[LDA] NaZnF₃ [R3c]: bulk modulus B = 96 GPa; vs measured: NaZnF3 (Pnma): bulk modulus = 64.98 GPa (powder, synchrotron X-ray diffraction in a diamond anvil cell)
[r2SCAN] Mg₃Cu₃P₄ [P-43m]: lattice parameter a = 5.612 Å, mass per unit volume = 3.640 g/cm³, mean nearest-neighbour distance = 2.406 Å